Calculated properties

Crystal & Symmetry & System & experimental value & Theory & Remark & Result \\
\hline
CdIn2SnO6 & R3 & - & - & HSE06 hybrid DFT & - & calculated E_g (direct) 2.67 eV; ρ 7.30 g/cm³ \\
CdIn & R-3m & - & - & r2SCAN meta-GGA & - & ρ 7.87 g/cm³; cohesion energy 1.70 eV per atom; density of states at the Fermi level 0.38 per eV per atom \\
PaOs2 & Cmc21 & - & - & r2SCAN, from the Fermi surface & - & average plasma frequency 2.71 eV \\
Y6Rh5Cu & Cmmm & - & - & r2SCAN meta-GGA & - & cell volume per atom 20.1 Å3/atom \\
Ga4GeSe4 & Pa-3 & - & - & r2SCAN, on the structure from HSEsol, of the electrons alone, at long wavelengths & - & r2SCAN refractive index 2.972; r2SCAN birefringence 0.000 \\
Cu3TiTa3O11 & R-3c & - & - & r2SCAN+U & - & bulk elastic modulus 216 GPa \\
Pd2CuSn4 & R-3m & spin-orbit: if heavy & - & the Boltzmann equation for a metal (on r2SCAN's electron-phonon coupling, with PBEsol's spin-orbit correction) & - & ρ_ph(300 K) from r2SCAN with any SOC correction 14.91 μΩ·cm; ρ_el-ph (T = 300 K, lowest-resistivity direction) 13.13 μΩ·cm; ratio of the largest to the smallest principal resistivity 1.56; electronic mean free path ℓ at T = 300 K from r²SCAN, with any spin–orbit coupling correction included 9.2 nm; τ_Drude (300 K, r2SCAN, SOC-corrected where applicable) 8.8 fs; electrical resistivity of a square nanowire 8 nm wide at 300 K (r2SCAN, with any SOC correction) 27.7 μΩ·cm \\
PbZn2Pt2O8 & Pnnm & - & - & r2SCAN meta-GGA & - & cell volume per atom 11.7 Å3/atom \\
Zr5Sn3S & P63/mcm & - & - & r2SCAN meta-GGA & - & RMS Fermi velocity v_F,rms 3.45 10⁵ m/s; ω_p,a 2.02 eV; plasma energy along the b direction 2.02 eV; intraband plasma frequency for c-axis polarisation 3.09 eV \\
Ba2PtTiO6 & Fm-3m & (100) surface & - & r2SCAN+U & may be polar & surface energy γ 1.29 J m-2 \\
wurtzite CdSe & P63mc & - & - & a photodiode's simulation (drift-diffusion, with HSE06's gap and carriers and r2SCAN+rVV10's spectrum) & for evenly absorbed light, since the calculation absorbs none & PD bandwidth 7.34 GHz; saturation current density J_sat 2080.7 A/cm² \\
AlNbO3 & C2/m & - & - & r2SCAN, Reuss's bound at 300 K & - & Reuss bulk modulus K_R at 300 K (r2SCAN) 197.0 GPa \\
ZnGaAlSiAs4 & I-4 & - & - & HSEsol & - & high-frequency dielectric constant ε_∞ 9.83; lowest zone-centre optical mode frequency 84 1/cm; highest zone-centre phonon wavenumber with the longitudinal-optical (LO) correction 415 1/cm \\
Cr2O3 & R-3c & - & electronic permittivity 6.5 (from n squared) & HSE06, on the structure from r2SCAN+U & - & high-frequency dielectric constant ε_∞ 5.26 \\
Zr5Al3C & P63/mcm & (10-12) surface & - & r2SCAN meta-GGA & - & surface energy γ 1.89 J m-2 \\
Li2MgGa & P4/nmm & (112) facet & - & r2SCAN meta-GGA & - & surface energy γ 0.84 J m-2 \\
YInTeSe & R3m & temperature: 300, bands: hse06, carriers: electrons, doping: 19 & - & strained cells' levels (r2SCAN, without spin-orbit coupling) & - & electron DP constant 2.3 eV \\
L12 ZrIr3 & Pm-3m & (211) surface & - & r2SCAN+rVV10 & - & surface energy γ 3.34 J m-2 \\
AgAlS2 & R3m & - & AgAlS2 (chalcopyrite, I-42d): density 3.94 g/cm³ & r2SCAN+rVV10 & - & ρ 4.53 g/cm³; decomposition energy (negative if stable) 69 meV per atom; cohesion energy 4.10 eV per atom \\
Al8Ti8Ta5Nb3O48 & Cm & - & - & r2SCAN meta-GGA & - & formation energy per atom -3.19 eV per atom \\
GaAl3N4 & I-42m & - & Al0.75Ga0.25N (alloy, wurtzite, P63mc): band gap 5.25 eV (film, 300 K, deep-UV photoluminescence) & HSE06 hybrid DFT & - & calculated E_g (direct) 4.62 eV; bandgap calculated with spin–orbit coupling (SOC) 4.60 eV; ρ 4.04 g/cm³; decomposition energy (negative if stable) 21 meV per atom \\
GaAl3P4 & P3m1 & - & - & HSE06 hybrid DFT & - & calculated band gap 2.44 eV \\
(ClO2)PF6 & C2/c & (20-1) facet & - & r2SCAN+rVV10 & perhaps lowered by a distortion & surface energy γ 0.29 J m-2 \\
Re9Ir & Amm2 & - & - & r2SCAN meta-GGA & - & cell volume per atom 14.6 Å3/atom \\
V2O5 & Pnma & - & - & r2SCAN+rVV10 & - & magnetic moment 0.00 Bohr magnetons per atom \\
TcI3 & Pmmn & scheme: MBD-FI, parts: chains & - & HSE06+MBD-FI (on r2SCAN+rVV10's structures) & - & HSE06+MBD-FI chain binding energy 139 meV/Å \\
CrCl2 & Pnnm & - & - & r2SCAN meta-GGA & - & magnetic moment 0.00 Bohr magnetons per atom \\
LaGe3Sb3Se9S3 & R3c & - & - & r2SCAN meta-GGA & - & magnetic moment 0.00 Bohr magnetons per atom \\
NaMoO2 & P-1 & temperature: 900, bands: hse06, carriers: electrons, doping: 19 & - & AMSET without the carriers' screening of phonons (r2SCAN's bands fitted to HSE06's, with spin-orbit coupling) & - & AMSET-predicted Seebeck coefficient α at 900 K for 10¹⁹ cm⁻³ electron doping -602 μV K⁻¹; (S²σ)_max (n-type, T = 900 K, AMSET) 11.9 μW/(cm K²); AMSET-calculated best-axis power factor (PF) at 900 K, maximized over electron concentration 29.6 μW/(cm K²); thermoelectric power factor (PF) anisotropy ratio, best/worst axis, with electron doping optimised for the best axis (AMSET, T = 900 K) 137.4; peak n-type ZT at 900 K with an assumed lattice thermal conductivity 0.86 \\
KBe2Bi2 & I4/mmm & - & - & r2SCAN meta-GGA & - & bulk elastic modulus 31 GPa \\
PbLa2Ti4O12 & I4/mmm & - & - & HSE06 hybrid DFT & - & calculated band gap 3.12 eV \\
Bi3O3S & R-3 & - & - & r2SCAN meta-GGA & - & bulk elastic modulus 30 GPa \\